| compound | symmetry | system | theory | remark | result | experiment |
|---|---|---|---|---|---|---|
| YPt$_3$P | #99 | under biaxial strain of -3% in the (001) plane, other dimensions fixed | HSE | - | density of states within about 0.2 eV of the Fermi level 0.285 states/eV per atom; energy relative to the unstrained cell 43.04 meV/atom; mean in-plane stress, positive in tension -14.33 GPa | - |
| Nb$_2$RuCo | #123 | - | MS-PBEl | - | density of states within about 0.2 eV of the Fermi level 1.196 states/eV per atom; mean Fermi velocity 4.110 10⁵ m/s | - |
| PtPd2 | P-3m1 | - | HISS+SOC | - | density of states within about 0.2 eV of the Fermi level 0.932 states/eV per atom; mean Fermi velocity 4.358 10⁵ m/s | - |
| HfZr$_3$Ag$_2$ | #99 | - | GGA-PBEsol | - | density of states within about 0.2 eV of the Fermi level 0.617 states/eV per atom | - |
| CdCuSi | F-43m | - | r²SCAN | - | density of states within about 0.2 eV of the Fermi level 0.327 states/eV per atom; mean Fermi velocity 10.36 10⁵ m/s; Drude plasma energy (mean over directions) 7.413 eV; resistivity times mean free path, ρλ (mean over directions) 9.745 10⁻¹⁶ Ω m² | - |
| TiCo$_7$ | #225 | in the unit cell of TiRh$_7$ | GGA-PBEsol | doubtful | density of states within about 0.2 eV of the Fermi level 1.295 states/eV per atom; spin polarisation near the Fermi level -79.43 %; largest spin moment on one atom 2.002 μB | - |
| In$_2$AsAlSb$_4$ | #6 | - | LDA | - | density of states within about 0.2 eV of the Fermi level 0.091 states/eV per atom | - |
| TiAg | #51 | (010)-plane biaxial strain: -1.2% | LAK | - | density of states within about 0.2 eV of the Fermi level 0.722 states/eV per atom; mean Fermi velocity 3.933 10⁵ m/s; spin polarisation near the Fermi level -5.02 %; largest spin moment on one atom 0.985 μB | - |
| HfRuCuSi$_2$ | #119 | (001)-plane biaxial strain: +0.75% | GGA-PBEsol | - | density of states within about 0.2 eV of the Fermi level 0.645 states/eV per atom; energy relative to the unstrained cell 1.128 meV/atom; mean in-plane stress, positive in tension 1.696 GPa | - |
| YScAg4 | C2/m | - | OFR2 | - | density of states within about 0.2 eV of the Fermi level 0.394 states/eV per atom | - |
| D022 VNi$_3$ | #139 | - | AM05 | - | density of states within about 0.2 eV of the Fermi level 0.638 states/eV per atom; mean Fermi velocity 2.780 10⁵ m/s | - |
| B2 RuAl | - | - | GGA-PBEsol | - | density of states within about 0.2 eV of the Fermi level 0.780 states/eV per atom; mean Fermi velocity 5.672 10⁵ m/s; shear modulus (Hill average) 115.6 GPa; Young's modulus (Hill average) 295.4 GPa; elastic constant C11 340.9 GPa; elastic constant C12 161.4 GPa | shear modulus = 106 GPa (polycrystal, experimental column of Table 8), Young's modulus = 267 GPa (B2) |